Calculated properties

Calculations on Pd$_2$Al$_2$GeSi (Pnma) with r2SCAN yield a density of 6.11 g/cm³, an energy above competing phases of 153 meV/atom, a cohesive energy of 4.45 eV/atom and a states at Fermi level of 0.30 per eV per atom.
Calculations on AgZn$_2$ScO$_4$ (silver zinc scandium oxide) (P$\bar{3}$m1) (temperature: 300) with Boltzmann equation in PET-MAD, on a structure that the potential relaxed and DFT didn't yield a mean lattice thermal conductivity at 300 K by the Boltzmann equation in a learned potential of 17.35 W/(m K), a lattice thermal conductivity in its best direction at 300 K by the Boltzmann equation in a learned potential of 20.59 W/(m K), a lattice thermal conductivity in its worst direction at 300 K by the Boltzmann equation in a learned potential of 10.88 W/(m K), a ratio of the best direction's lattice thermal conductivity to the worst's at 300 K by the Boltzmann equation in a learned potential of 1.89, a mean lattice thermal conductivity with one isotope of each element at 300 K by the Boltzmann equation in a learned potential of 18.25 W/(m K) and a mean width of the phonons, as a share of their frequency, at 300 K by the Boltzmann equation in a learned potential of 1.55 %.
Calculations on Ac2CrO6 (C2/c) (temperature: 600) with Boltzmann equation in r2SCAN+U yield a mean width of the phonons, as a share of their frequency, at 600 K by the Boltzmann equation in r2SCAN+U of 10.17 %.
With Boltzmann equation in r2SCAN, with Ag's mass set to 23, we obtain for La3AgIn2Se8 (I-42d) (temperature: 300, mass of: Ag, mass: 23.0) a share of the lattice thermal conductivity that is tunnelling between modes at 300 K by the Boltzmann equation in r2SCAN, with one element's mass changed of 54.99 %, a share of the heat-carrying phonons' scattering that is by four-phonon collisions at 300 K by the Boltzmann equation in r2SCAN, with one element's mass changed of 24.1 %, a free path beyond which half of the heat is carried at 300 K by the Boltzmann equation in r2SCAN, with one element's mass changed of 17.4 nm, a lattice thermal conductivity along a at 300 K by the Boltzmann equation in r2SCAN, with one element's mass changed of 0.43 W/(m K), a lattice thermal conductivity along b at 300 K by the Boltzmann equation in r2SCAN, with one element's mass changed of 0.43 W/(m K) and a lattice thermal conductivity along c at 300 K by the Boltzmann equation in r2SCAN, with one element's mass changed of 0.48 W/(m K).
Calculations on LiInSb$_4$ (lithium indium antimonide) (F222) with r2SCAN+rVV10 yield a volume of 31.0 Å³ per atom.
With r2SCAN, we obtain for Mg$_2$Rh$_2$B (magnesium rhodium boride) (Cmce) a resistivity at 300 K of 7.1 μΩ cm.
With r2SCAN with the gap of HSE06, with independent particles, we obtain for Li$_5$Ag$_2$CuMg$_4$Ge$_4$Te$_{16}$ (P1) a film's extinction coefficient k at 248 nm of 1.53 and a film's refractive index n at 248 nm of 2.70.
With r2SCAN, we obtain for the (100) face of HgGaAlSiAs$_4$ (I$\bar{4}$) a surface energy of 0.68 J/m².
With r2SCAN, we obtain for Mn4Co8Ga3Si (R-3m) (remark: the magnetic order is undecided) a net moment of 1.11 μB per atom.
With G0W0@r2SCAN, we obtain for diplatinum silicide (P6$_3$/mmc) a lifetime of electrons at 2 eV by G0W0 of 9.8 fs, an inelastic mean free path of electrons at 2 eV by G0W0 of 9.0 nm, an inelastic mean free path of electrons at 5 eV by G0W0 of 2.1 nm, a lifetime of holes at 2 eV by G0W0 of 11.2 fs and an inelastic mean free path of holes at 2 eV by G0W0 of 3.2 nm.
Calculations on the W-Os compound WOs$_3$ (P6$_3$/mmc) with r2SCAN, Reuss's bound at 300 K yield a Reuss bulk modulus at 300 K by r2SCAN of 388.4 GPa.
Calculations on the Ti-Ta-Al compound Ti$_2$Ta$_7$Al$_6$ (Cmmm) with a learned potential, at 300 K with vibrations, on a structure that the potential relaxed and DFT didn't yield a volume at 300 K with vibrations by a learned potential of 16.94 Å³ per atom.
Calculations on zirconium(II) iodide (P6$_3$/mmc) with HSE06+D3 yield a volume of 28.6 Å³ per atom. In the lab, ZrI2 (P21/m) shows a volume of 31.61 Å³/atom (diffraction).
With r2SCAN, we obtain for the (100) face of W$_9$N (tungsten nitride) (Amm2) a work function of 5.71 eV.
Calculations on TiVB$_4$ (titanium vanadium boride) (P6/mmm) with r2SCAN yield a density of 4.84 g/cm³, an energy above competing phases of 4 meV/atom, a cohesive energy of 6.63 eV/atom and a states at Fermi level of 0.31 per eV per atom.
With PBEsol, with HSE06's band energies, we obtain for Na$_2$PtH$_4$ (sodium platinum hydride) (I4/mmm) (carriers: electrons) an electron mobility from full matrix elements, along the best axis of 43 cm²/(V s), an electron mobility in the basal plane, where the crystal is tetragonal, trigonal or hexagonal of 32 cm²/(V s), an electron mobility along c, where the crystal is tetragonal, trigonal or hexagonal of 43 cm²/(V s), a weighted electron mobility, the mobility times the density-of-states mass to the power 3/2 of 14 cm²/(V s), a momentum relaxation time of electrons of 11 fs and a size of the Seebeck coefficient with 10¹⁸ electrons per cm³, by that model of 400 μV/K.